Zr$_2$Co (I4/mmm) was studied in HSE06 hybrid DFT, where its lowest optical phonon frequency at Γ (imaginary shown as negative) equals 149.2 cm-1.

Within r2SCAN meta-GGA, Mg3Zn4Se7 (R3m) is found to have a calculated E$_g$ (direct) of 2.097 eV.

Ga$_2$AlBAs$_4$ (P$\bar{4}$2m) was studied in DFT (PBEsol), where its lowest optical phonon frequency at Γ (imaginary shown as negative) equals 79.01 cm-1.

In$_2$GaAlSb$_3$As (P1) was studied in HISS, where its calculated E$_{gap}$ equals 1.19 eV.

pyrite-type silica (Pa$\bar{3}$) (under an applied pressure of 6 GPa) was studied in DFT (PBEsol) (remark: without LO-TO splitting), where its highest-frequency Γ mode without LO–TO splitting equals 823 cm-1. As measured, SiO2 (rutile (stishovite), P42/mnm) at ambient pressure has a highest zone-centre phonon of 967 cm⁻¹ (Raman scattering).

Within optB88-vdW, Sn3Ge8Si (P3m1) is found to have an elastic stiffness c44 of 26.84 GPa, a VRH Poisson's ratio of 0.236, a Vickers hardness (empirical model) of 4.710 GPa, a polycrystalline longitudinal elastic wave velocity v$_l$ of 4.268 km/s, a transverse acoustic velocity v$_T$ in polycrystalline form of 2.508 km/s and a θ$_D$ from the mean sound velocity of 276.1 K.

Cs$_2$Na$_2$Mg$_4$SbAs$_3$ (I4mm) ((001) biaxial strain, ε$_∥$ = -3.6%, ε$_⊥$ = 0) was studied in DFT (PBEsol), where its lowest optical phonon frequency at Γ (imaginary shown as negative) equals 56.87 cm-1.

Hf$_2$TiSe$_6$ (P$\bar{3}$m1) (lattice parameters set to Hf$_2$TiS$_6$ values) was studied in r²SCAN+D3(BJ), where its average DOS within approximately ±0.2 eV of the Fermi level equals 0.129 states/eV per atom.

Within r2SCAN meta-GGA, CaSnO$_2$ (Pmmn) is found to have a directionally averaged hole effective mass (harmonic mean) of 0.750 m₀.

Within SG4, Sr$_3$TiAl$_2$O$_9$ (P$\bar{3}$m1) is found to have an atomic volume of 11.2 Å3/atom.

InGa$_2$BAs$_4$ (R3m) (biaxially strained by -0.8% in the (0001) plane) was studied in DFT (PBEsol), where its lowest optical phonon frequency at Γ (imaginary shown as negative) equals 38.69 cm-1.

Within MS1, Cs$_2$TiIBr$_4$Cl (I4mm) is found to have an atomic volume of 38.6 Å3/atom.

Ca$_7$LaZn$_2$ (Amm2) was studied in SevenNet-0 (machine-learned potential), where its enthalpy of formation equals -0.08 eV per atom.

Within r²SCAN+D3(BJ), SiF$_4$ (silicon tetrafluoride) (I$\bar{4}$3m) (under an applied pressure of 2 GPa) is found to have an atomic volume of 13.1 Å3/atom. When SiF4 (I-43m) at ambient pressure is measured, the volume is 15.83 Å³/atom (diffraction).

LaHfAu2Ga2 (P-6m2) was studied in r2SCAN meta-GGA, where its atomic volume equals 20.9 Å3/atom.

HgB$_2$C$_8$P$_8$ (P$\bar{3}$m1) was studied in r²SCAN+D3(BJ), where its enthalpy of formation equals 1.11 eV per atom.

Within HSE06 hybrid DFT, BaTiAs$_2$ (P6$_3$/mmc) (biaxially strained by +3.6% in the (0001) plane) (remark: doubtful) is found to have an average DOS within approximately ±0.2 eV of the Fermi level of 0.166 states/eV per atom.

In2GaP2As (I-4m2) (+1.5% biaxial strain in the (001) plane) was studied in HSE06 hybrid DFT, where its calculated E$_g$ (direct) equals 1.175 eV.

Cu$_2$O (copper(I) oxide) (Pn$\bar{3}$m) (uniaxially strained by -1.5% along [110]) was studied in r2SCAN meta-GGA, where its atomic volume equals 12.7 Å3/atom. Experimentally, unstrained Cu2O (Pn-3m) has a volume of 12.96 Å³/atom (diffraction).

Within DFT (PBEsol), NbZrMo$_4$ (F$\bar{4}$3m) is found to have an atomic volume of 17.3 Å3/atom.

ScAl$_2$N$_3$ (I$\bar{4}$m2) was studied in mBJ (remark: doubtful), where its directionally averaged hole effective mass (harmonic mean) equals 2.019 m₀.

Within HSE06 hybrid DFT, CuAsN$_2$ (I$\bar{4}$2d) (lattice parameters set to CuPN$_2$ values) is found to have a calculated E$_g$ (direct) of 2.662 eV.

CsRb3Br3I (Amm2) was studied in r²SCAN+D3(BJ)-ATM (remark: doubtful: it includes the strain energy of another functional's geometry), where its energy of mixing ΔE$_{mix}$ (reference states: Rb$_4$Br$_3$I and Cs$_4$Br$_3$I, both in space group Cmmm) equals 6.784 meV atom⁻¹.

Pd$_5$In (Cmmm) was studied in r2SCAN meta-GGA, where its enthalpy of formation equals -0.35 eV per atom.

Ni$_4$Ag$_4$Ge (I4/mmm) was studied in MACE-MPA-0 (machine-learned potential), where its incompressibility equals 111 GPa.

Within WC, In$_3$NbO$_4$ (Imm2) is found to have an atomic volume of 19.0 Å3/atom.

InN (indium nitride) (uniaxially strained by -2.4% along [11$\bar{2}$0]) was studied in GFN1-xTB (tight binding), where its lowest optical phonon frequency at Γ (imaginary shown as negative) equals 67.78 cm-1.

Within HSE06 hybrid DFT, AlBN$_2$ (Pmn2$_1$) is found to have a calculated E$_{gap}$ of 5.72 eV.

Within r2SCAN meta-GGA, ZrGe$_2$O$_6$ (P$\bar{3}$1m) is found to have a calculated E$_g$ (direct) of 4.275 eV.

Within r2SCAN meta-GGA, CdHg$_2$Zn$_2$Se$_5$ (I$\bar{4}$m2) is found to have a density of 6.509 g/cm3, a mean nearest-neighbour distance of 2.563 Å, an a-axis lattice constant of 4.194 Å, a lattice parameter c of 30.15 Å and a mean distance between the cadmium site and the 4 closest atoms of 2.638 Å.

Ag$_2$Cu$_2$TiTe$_4$ (I$\bar{4}$2m) (biaxially strained by +1.5% in the (001) plane) was studied in PET-MAD-S 1.6 (machine-learned potential), where its lowest optical phonon frequency at Γ (imaginary shown as negative) equals 45.57 cm-1.

Within r2SCAN meta-GGA, NiAuIn$_4$ (P4/mmm) is found to have a VRH shear modulus G of 32.50 GPa, a VRH-averaged elastic modulus E of 86.42 GPa, a max. Γ phonon freq. (computed cell) of 190.9 cm-1, a VRH Poisson's ratio of 0.330, a polycrystalline longitudinal elastic wave velocity v$_l$ of 3.731 km/s and a transverse acoustic velocity v$_T$ in polycrystalline form of 1.881 km/s.